Calculated properties

zirconium sulfide (ZrS₂) (space group Cmc2₁); SevenNet-0+D3(BJ) (machine-learned potential); V/N 21.7 Å^3/atom
platinum sulfide (PtS) (space group P4₂/m), +1.5% isotropic strain within the (001) plane; SevenNet-l3i5 (machine-learned potential); V/N 17.8 Å^3/atom [measured: unstrained PtS (P42/mmc): volume 18.36 Å³/atom (diffraction)]
ZnLi₂SiTe₄ (space group I-42m); PET-OMAD-S (machine-learned potential); V/N 28.2 Å^3/atom
thallium zirconium fluoride (Tl₂ZrF₆) (space group P-3m1), P = 5 GPa; SOGGA; V/N 15.1 Å^3/atom
Pd2CuAl3 (space group P-3m1); MACE-MPA-0 (machine-learned potential); V/N 13.9 Å^3/atom
intermetallic HfRh₂Zn (space group Immm); HSE12; V/N 15.1 Å^3/atom
intermetallic NbRuRhPt (space group Pmmm); r²SCAN; V/N 14.8 Å^3/atom
lead tin zinc sulfide (PbSn₂ZnS₄) (space group Cm), +3% isotropic strain within the (100) plane; r²SCAN; V/N 26.4 Å^3/atom
intermetallic CsCd₂ (space group Imma); r²SCAN (remark: doubtful: two programs disagree under PBEsol); V/N 37.2 Å^3/atom
Ge₂S₃Se (space group P1); r2SCAN+D3(BJ); V/N 26.8 Å^3/atom
intermetallic Hf₂Pt₂ZnHg (space group P-1); r²SCAN; V/N 17.9 Å^3/atom
CdI2-type HfS₂; r2SCAN+D3(BJ); V/N 22.4 Å^3/atom
intermetallic SrLaAg₂Ga₂ (space group P-3m1); HSE (remark: doubtful: it relaxed to a cell whose proportions differ from the given one's by over 8%); V/N 25.4 Å^3/atom
barium zinc tungsten oxide (Ba₂ZnWO₆) (space group Fm-3m); r²SCAN; V/N 13.4 Å^3/atom [measured: volume 13.37 Å³/atom (diffraction)]
Ca2Au (space group I4/mmm); TM; V/N 28.7 Å^3/atom
molybdenum aluminum germanide (MoAlGe) (space group P3₂12); r²SCAN; V/N 14.9 Å^3/atom
Al₂MgO₄ spinel (space group Fd-3m), -1% [110] uniaxial strain; rigid-ion Morse (force field); V/N 9.4 Å^3/atom [measured: unstrained Al2MgO4 (Fd-3m): volume 9.45 Å³/atom (diffraction)]
yttrium lead bismuth oxide (YPb₂BiO₆) (space group C2/m); r²SCAN; V/N 15.2 Å^3/atom
intermetallic Pd₂CuIn (space group P4/mmm); vdW-DF3-opt2; V/N 15.3 Å^3/atom
SrIn2P2 (space group P63/mmc); GGA-PBEsol; V/N 25.7 Å^3/atom [measured: volume 25.86 Å³/atom (90 K, diffraction)]
Te₄Sb₃AsCl₄ (space group Cm); rVV10; V/N 31.5 Å^3/atom
copper gallium aluminum selenide (Cu₂GaAlSe₄) (space group I-4); r²SCAN; V/N 21.7 Å^3/atom
BaSrZnTeO6 (space group Cm); GGA-PBEsol; V/N 13.0 Å^3/atom
Zn₂NH (space group R-3m); PET-OMAD-S (machine-learned potential); V/N 9.6 Å^3/atom
molybdenum tantalum oxide (MoTaO₄) (space group P-42₁m); vdW-DF2; V/N 12.2 Å^3/atom
HgCd₂STe₂ (space group Imm2); GGA-PBEsol; V/N 30.9 Å^3/atom
WNb2Si2 (space group P4/mbm); HISS; V/N 15.0 Å^3/atom
GeC (space group R-3m), -1% isotropic strain within the (0001) plane; PET-OMat-S (machine-learned potential); V/N 12.3 Å^3/atom
NbSnS2Se2 (space group P-3m1), -1.2% biaxial strain in the (0001) plane; LDA; V/N 20.7 Å^3/atom
Lu2BiTe (space group R-3m); SevenNet-l3i5 (machine-learned potential); V/N 29.4 Å^3/atom
calcium lanthanum titanium oxide (CaLa₂TiO₆) (space group R-3); MACE-MPA-0 (machine-learned potential); V/N 13.9 Å^3/atom
intermetallic V₅Cu (space group Cmmm); r²SCAN; V/N 13.0 Å^3/atom